crystal, space group, measured, functional, result
Cd2 O4 Si1, "Fddd, no. 70", "bulk modulus = 119.2 GPa (single crystal, 298 K, single-crystal X-ray diffraction in a diamond-anvil cell to 9.51 GPa)", r²SCAN0, bulk modulus 138 GPa
chalcopyrite CdGeAs2, "I-42d, no. 122", "a = 5.943, c = 11.217 Å (chalcopyrite, 298 K)", AM05, lattice constant a 5.959 Å; lattice constant c 11.322 Å